First-principles data

Cu3As2 (C2/m); r2SCAN+rVV10; density ρ 7.31 g/cc; decomposition energy ΔE_d (compound minus competing phases) 14 meV per atom; E_coh 3.69 eV atom⁻¹; D(E_F) 0.21 per eV per atom
Mg8Co3Cu5Sb8 (R3m); DFT (r2SCAN); ΔE_f -0.27 eV atom⁻¹
(100) sodium antimonate surface (No. 15); DFT (r2SCAN); ionization potential 5.65 eV
V3Se4 (vanadium selenide) (No. 176); DFT (r2SCAN); bulk elastic modulus 48 GPa
Sc4Te5 (scandium telluride) (No. 194), spin-paired calculation; r2SCAN+rVV10; ΔE_f -1.39 eV atom⁻¹
BiRu2O7 (bismuth ruthenium oxide) (No. 24), (110) face; DFT (r2SCAN); E_surf 0.22 J/m²
Ti2Ta4VCr11 intermetallic (No. 164); DFT (r2SCAN); ΔE_f 0.02 eV atom⁻¹
ZrSnO4 (zirconium tin oxide) (No. 65); hybrid DFT (HSE06); calculated minimum direct band gap 3.89 eV; calculated energy gap including spin-orbit interaction 3.90 eV
Sr2C3 (Pnnm); DFT (r2SCAN); V/N 17.3 Å³ per atom
KCuS (P63/mmc); r2SCAN+rVV10; calculated bandgap 0.88 eV
Sc3TiMnP5 (P-3m1); r2SCAN+rVV10; density ρ 3.77 g/cc; E_coh 5.24 eV atom⁻¹; D(E_F) 0.256 per eV per atom
In3MoO6 (indium molybdenum oxide) (No. 1); r2SCAN+U; maximum atomic magnetic moment μ_max 1.74 μB; saturation magnetic polarisation J_s 0.00 T; lowest energy among non-FM spin configurations, referenced to FM -26 meV per magnetic atom
MnTe6O13 (No. 148); r2SCAN+U; V/N 14.8 Å³ per atom; vs measured: volume 14.57 Å³/atom (298 K, diffraction)
CaCuMgVSe4 (No. 2); DFT (r2SCAN); ΔE_f -1.24 eV atom⁻¹
Bi2PtO6 (bismuth platinum oxide) (No. 29); r2SCAN+rVV10; ΔE_f -0.94 eV atom⁻¹
(010) lithium thiogallate surface (No. 29), terminated at a different atomic plane; DFT (r2SCAN); E_surf 0.58 J/m²
Ag2RhCO2F6 (P-1), start: HSE06; G0W0@HSE06; E_g (G0W0/HSE06) 3.76 eV; smallest direct QP gap between same-spin bands from one-shot GW on HSE06 3.76 eV; CBM spin splitting ΔE_CBM (G₀W₀/HSE06) 0.00 eV; VBM exchange splitting ΔE_ex (G₀W₀/HSE06) 0.00 eV
CuMgMo2N3 (P-3m1); DFT (r2SCAN); V/N 10.4 Å³ per atom
manganese dicyanamide (MnC4N6); DFT (r2SCAN); ΔE_f 0.18 eV atom⁻¹
Cu5MgO8 (I-4m2); r2SCAN+U; calculated bandgap 0.93 eV
copper(I) telluride (No. 166); r2SCAN+rVV10; density ρ 7.15 g/cc; E_coh 3.50 eV atom⁻¹; D(E_F) 0.317 per eV per atom; vs measured: Cu2Te (phase not stated): density 7.27 g/cm³, cohesive energy 3.18 eV per atom (heats of formation)
Mg3Sb2As4 (No. 166); r2SCAN+rVV10; V/N 23.6 Å³ per atom
AuGaTe2 (gold gallium telluride) (No. 121); r2SCANh; calculated bandgap 1.22 eV
Ti6MnAs (Pm-3); DFT (r2SCAN); maximum atomic magnetic moment μ_max 3.34 μB; saturation magnetic polarisation J_s 0.11 T; spin polarization ratio at the Fermi energy (absolute value) 3 %; lowest energy among non-FM spin configurations, referenced to FM 60 meV per magnetic atom